Simulation summary

compound & space group & case & functional & result & experiment \\
\hline
W2AlB2 (010) surface & Cmmm, #65 & - & r²SCAN & γ_surf 2.35 J/m² & - \\
LiGaSi2N4 & I-4, #82 & boron atom occupying a silicon lattice site (BSi) & derived from HSE06, and from the study of a defect (r2SCAN, against HSE06's band edges, with one trapped carrier's self-interaction removed) & distance from the dopant's acceptor transition level to the nearer of the VBM and CBM 1.70 eV & - \\
MgV2O4(OH)4 & C2, #5 & - & HSE06 & calculated E_g^dir 4.01 eV & - \\
V3(BO3)2 & Pnnm, #58 & - & HSE06 & magnetization M 0.00 μB per atom & - \\
Zn4Ga3Al5O16 & P2, #3 & - & HSE06 & magnetization M 0.00 μB per atom & - \\
Pd5InTe2 & I4/mmm, #139 & - & r²SCAN & volume per atom 20.0 A^3/atom & - \\
Hf12Ti35P & Amm2 & - & r²SCAN & theoretical density 7.24 g/cm3; formation energy ΔE_cp relative to the most competing phases 85 meV/atom; E_coh 5.08 eV atom⁻¹; density of states at the Fermi energy 0.82 per eV per atom & - \\
SnGe2Si & I-42d, #122 & - & r2SCAN+rVV10 & theoretical density 4.97 g/cm3; formation energy ΔE_cp relative to the most competing phases 35 meV/atom; E_coh 4.07 eV atom⁻¹ & - \\
TiNbTe4 & C2/m & no spin & r2SCAN+D4 & volume per atom 27.5 A^3/atom & - \\
TiTa2AlB4 & P63/mmc & (0001) surface & r²SCAN & γ_surf 2.58 J/m² & - \\
cubic barium difluoride & - & - & HSE06 & calculated E_g^dir 8.88 eV & smallest direct gap = 11.0 eV (far-UV reflectance) \\
Ba2RhPd & R-3m, #166 & - & r²SCAN & theoretical density 5.27 g/cm3; formation energy ΔE_cp relative to the most competing phases 121 meV/atom; E_coh 3.69 eV atom⁻¹; density of states at the Fermi energy 0.49 per eV per atom & - \\
Zr6ON & R32, #155 & - & r²SCAN & formation energy -1.28 eV atom⁻¹ & - \\
KNaSr4Si4P2N12 & P21 & - & PBEsol & volume per atom 13.6 A^3/atom & - \\
hcp holmium (0001) surface & - & - & r²SCAN & electron work function 3.63 eV & Ho (P63/mmc): work function = 3.09 eV (thermionic) \\
Zr6TlAl6C9Sb2 & P-3m1, #164 & - & r2SCAN+rVV10 & formation energy -0.62 eV atom⁻¹ & - \\
Ag3SbTe4 & C2/m & - & r2SCAN+rVV10 & magnetization M 0.00 μB per atom & - \\
MnAuTe4 & P2/m, #10 & - & PBEsol & highest magnetic moment on any atom 2.46 Bohr magnetons; J_s 0.17 T; magnitude of the spin polarization at the Fermi level 14 %; FM stabilisation energy against the most favourable competing order 10 meV per magnetic atom & - \\
SbC2N2F5 & Cmcm, #63 & - & HSE06 & calculated E_g 6.28 eV & - \\
Be2B5C5 & P2_1/m, #11 & - & r²SCAN & formation energy -0.02 eV atom⁻¹ & - \\
rhombohedral sodium niobium oxide & R3c, #161 & element: O & r2SCAN, with a core hole & mean O 1s core-level binding energy from core-hole calculations 527.64 eV; maximum O 1s BE difference between sites 0.00 eV & - \\
YZn12 & I4/mmm, #139 & - & r²SCAN & modulus of rigidity (G) 61 GPa; Young's modulus of elasticity 150 GPa & - \\
X1-lanthanum monosilicate & - & - & HSE06 & calculated E_g 6.24 eV & optical gap = 4.94 eV (undoped, indirect-allowed Tauc plot, diffuse reflectance) \\
Ba2Mg2CuP3 & P6_3/mmc, #194 & - & HSE06 & calculated E_g 1.05 eV & - \\
LiAsTeO6 & R3, #146 & - & r2SCAN+rVV10 & volume per atom 11.4 A^3/atom & - \\
Zr3PS4 (0001) surface & R-3m, #166 & - & RPBE & DFT (RPBE) adsorption energy for H* 0.67 eV; DFT (RPBE) adsorption energy for O* 1.27 eV; RPBE adsorption energy of H relative to that of O -0.61 eV & - \\
NaSnP & P63mc & - & the RPA on parting layers (on PBEsol's orbitals, with r2SCAN+rVV10's spacing and relaxation) & RPA interlayer binding energy 64.8 meV Å⁻² & - \\
stannite-type Cu2HgGeTe4 & - & - & r²SCAN & modulus of rigidity (G) 23 GPa; Young's modulus of elasticity 59 GPa & - \\
NaAlSe2 & I4/mcm, #140 & - & HSE06 & calculated E_g 3.22 eV & - \\
Sc15VReRu8Pt7 & R3m, #160 & - & PBEsol & magnetization M 0.00 μB per atom & - \\
CuAu2 & I4/mmm & - & r²SCAN & bulk modulus K 154 GPa & - \\
ScNb5C6 (131) surface & C2/m, #12 & - & r²SCAN & electron work function 3.50 eV & - \\